Computed values

r²SCAN gives monoclinic In2Ga2AsSbP2 (Pm, #6) a ΔHf of -0.35 eV atom⁻¹.
HSE gives cubic ordered Hf0.75Ti0.25O2 (P-43m, #215) a calculated min. direct gap of 5.219 eV.
HSE predicts that tetragonal Rb3TlCl4 (I4/mmm, #139) has a calculated min. direct gap of 4.810 eV.
PET-OMAD-S (machine-learned potential) predicts that orthorhombic GaAl5As6 (Pmm2, #25) has a modulus of rigidity (Hill average) of 36.48 GPa, a polycrystalline Young's modulus (Hill) of 92.58 GPa, a polycrystalline Poisson's ratio ν (Hill average) of 0.269, a theoretical Vickers hardness (Hv, empirical model) of 5.509 GPa, a vL (polycrystal) of 5.401 km/s and a shear sound speed (polycrystalline) of 3.037 km/s.
r2SCAN+D3(BJ) gives trigonal ZrSn3S7Se (P3m1, #156) (shear strain of +2.25% between the [11-20] and [1-100] directions) an energy relative to the unstrained structure of 1.861 meV/atom and a shear stress σs of 1.136 GPa.
rVV10 gives Ti3O4 (I4/mmm) a DOS within ~0.2 eV of EF of 0.332 states/eV per atom.
r²SCAN predicts that monoclinic Sr4MgCdP2As2 (Pm, #6) has a crystallographic density Dx of 4.112 g/cc, an average nearest-neighbor distance of 2.790 angstrom, a cell length a of 6.896 angstrom, a cell length b of 4.500 angstrom, a unit-cell edge length c of 9.118 angstrom and an angle β between the conventional lattice vectors a and c of 93.97 °.
LAK gives Fr2BaSrF6 (Fm-3m) (remark: doubtful: it includes the strain energy of another functional's geometry) a ΔHf of -3.67 eV atom⁻¹.
HISS predicts that Ti4Al (I4/m) (on the lattice of Zr4Al) has a magnetic moment per atom of 0.96 μ_B/atom.
PET-OMat-S (machine-learned potential) gives orthorhombic SrCoIn2 (Cmcm, #63) a bulk modulus of 47 GPa.
r2SCAN+rVV10 gives ThCr2Si2-type SrCo2Si2 (I4/mmm) (-0.5% biaxial strain in the (001) plane) a volume per atom of 16.2 Å³/atom.
SCAN predicts that trigonal CoPd2Si6 (P-3m1, #164) (at the lattice parameters of CoNi2Si6) has a DOS within ~0.2 eV of EF of 0.133 states/eV per atom.
GGA-PBEsol gives orthorhombic NbSi2 (Cmcm, #63) a volume per atom of 14.8 Å³/atom. As measured, NbSi2 (P6222) has a volume of 14.60 Å³/atom (diffraction).
PET-OMAD-S (machine-learned potential) gives monoclinic CaCN2 (C2/m, #12) a volume per atom of 14.3 Å³/atom. Measurements on CaCN2 (R-3m) find a volume of 14.54 Å³/atom (diffraction).
HSE gives tetragonal Ti4N5 (I4/m, #87) a ΔHf of -1.63 eV atom⁻¹.
GGA-PBEsol gives trigonal Li2RhO2F (P-3m1, #164) a volume per atom of 9.1 Å³/atom.
TPSSh predicts that SiC2N4 (Pn-3m) (at 4 GPa) has a volume per atom of 20.3 Å³/atom.
PET-OMat-S (machine-learned potential) predicts that Mg2Pd2Ga (Immm) has a ΔHf of -0.61 eV atom⁻¹.
r²SCAN predicts that cubic CaHe2TiF6 (Fm-3m, #225) has a low-frequency dielectric constant of 6.0.
rVV10 predicts that monoclinic PdSeO3 (P2_1/m, #11) ((001)-plane biaxial strain: -2.4%) has a volume per atom of 15.3 Å³/atom. When unstrained PdSeO3 (P21/m) is measured, the volume is 15.14 Å³/atom (193 K, diffraction).
r2SCAN+D4 gives orthorhombic In2AlAs2Sb (Imm2, #44) a hole effective mass (harmonic mean over directions) of 0.089 m₀.
r²SCAN gives tetragonal ordered Si0.5Ge0.5 (P-4m2, #115) a cell length a of 3.926 angstrom, a unit-cell edge length c of 11.07 angstrom, a crystallographic density Dx of 3.920 g/cc, an average nearest-neighbor distance of 2.389 angstrom, a shortest Ge nearest-neighbour distance of 2.401 angstrom and a longest center-to-vertex distance in the Ge coordination polyhedron of 2.435 angstrom.
HSE predicts that trigonal Al2TaC3 (P-3m1, #164) (remark: without LO-TO splitting) has a maximum zone-center phonon frequency (no LO-TO splitting) of 706 cm^-1.
HSE gives Nb2O5 (C2/m) (+2% uniaxial strain along [001]) a calculated min. direct gap of 4.177 eV. In experiments on unstrained Nb2O5 (orthorhombic, Pbam), the band gap is 3.5 eV.